Crystal; Symmetry; System; Theory; Result; experiment
Na2Si2Se5; Cmcm; -; r²SCAN+rVV10 shifted to the HSE06 gap; "direct optical absorption onset E_onset at 1 μm⁻¹ 3.74 eV; calculated energy difference ΔE (absorption onset minus band gap) 0.24 eV; direct optical absorption onset E_onset at 10 μm⁻¹ 4.17 eV; direct optical absorption coefficient α at λ = 589 nm 0.00 per μm; ideal solar cell efficiency for a 0.5 μm thick absorber with direct absorption only 0.5 %"; -
ErAl3(BO3)4 (erbium aluminium borate); R32; -; r²SCAN; electron band mass 2.80 m0; -
Mg3Rh2Au; Cmmm; -; r²SCAN; "real relative permittivity (n² − k²) at 633 nm -8.0; dielectric loss factor ε″ at 633 nm wavelength 17"; -
RbTmMo2O8; C2/c; -; r²SCAN; ΔH_f -2.64 eV atom⁻¹; -
SC16 gallium monoarsenide; Pa-3; -; r²SCAN; "reflectance at 450 nm 50 %; reflectance at 550 nm 47 %; reflectance at 633 nm 44 %; reflectance at 650 nm 44 %"; -
La2Ag4Ga3Sn; P-4m2; -; r²SCAN; "average Bader volume of La 23.8 Å3; average Bader volume of Ag 22.4 Å3; average Bader volume of Ga 19.2 Å3; average Bader volume of Sn 24.6 Å3"; -
Sc2Ru2Si2C; C2/m; 99Ru Mössbauer spectrum; r²SCAN; "Ru Mössbauer isomer shift with respect to ruthenium metal -0.04 mm/s; Mössbauer quadrupole coupling of ruthenium 0.14 mm/s; electric field gradient V_zz at Ru 1.80 ×10²¹ V/m²; asymmetry parameter of the electric field gradient at Ru 0.90"; -
Zr2CoSi; P21/m; -; r²SCAN; electronic density of states at the Fermi level N(E_F) 0.87 per eV per atom; -
BiGaCrO6; P42nm; -; r²SCAN; "AFM–PM transition temperature T_N 19 K; magnetic transition temperature (MFA) 33 K; paramagnetic Curie temperature θ_p -67 K; magnon bandwidth W 11 meV; largest spin-wave velocity 6.2 km s⁻¹; velocity of the slowest spin waves 2.6 km s⁻¹"; -
KMn(SO4)2; C2/m; -; HSE06; calculated band gap 3.00 eV; -
Ag3Cu4F12; C2/m; -; r²SCAN+U; "average Bader volume of Ag 16.9 Å3; average Bader volume of Cu 9.0 Å3; average Bader volume of F 12.8 Å3"; -
Ta2Cr3Ge; R-3m; -; r²SCAN; electronic density of states at the Fermi level N(E_F) 0.30 per eV per atom; -
ThTc4Ge2; Cmmm; -; r²SCAN; "CIELAB lightness L* 79; a* 0.00; b* -3; chroma in the CIE L*a*b* colour space 3"; -
FeBAs2O6; C2/c; -; r²SCAN+U+rVV10; "hole effective mass at 20° from the a axis 3.2 m0; hole eff. mass (b direction) 6.6 m0; hole effective mass at 20° from the normal to the ab plane 10 m0"; -
HfAu4Zn2; R-3m; -; r²SCAN; calculated band gap 0.00 eV; -
Ba2LuO4; I4/mmm; -; HSE06; calculated E_g (direct) 0.34 eV; -
C6H6O2S; P21/c; -; r²SCAN+rVV10; atomic volume 10.0 Å³ per atom; volume = 10.35 Å³/atom (100 K, diffraction)
Ba4Y2Cu5O14; Cm; -; r²SCAN; "nearest-neighbour Cu–O distance 1.78 Å; nearest-neighbour Y–O distance 2.30 Å; nearest-neighbour Ba–O distance 2.70 Å"; -
Na2CeAcTe4; P2/m; -; r²SCAN+rVV10; "mean Bader charge on sodium atoms 0.86 e; mean Bader charge on cerium atoms 1.72 e; mean Bader charge on actinium atoms 1.90 e; mean Bader charge on tellurium atoms -1.33 e"; -
Fe4RhPt; Cmmm; -; r²SCAN; bulk elastic modulus 201 GPa; -
PtAl3; P21/m; -; r²SCAN; electronic density of states at the Fermi level N(E_F) 0.24 per eV per atom; -
Cu3Ag; Pmma; -; r²SCAN; bulk elastic modulus 142 GPa; -
NaIrCdH6; F-43m; -; r²SCAN; calculated band gap 3.96 eV; -
Mn3OF5; Cmmm; -; r²SCAN+U; "mean Bader charge on manganese atoms 1.75 e; mean Bader charge on oxygen atoms -1.17 e; mean Bader charge on fluorine atoms -0.81 e"; -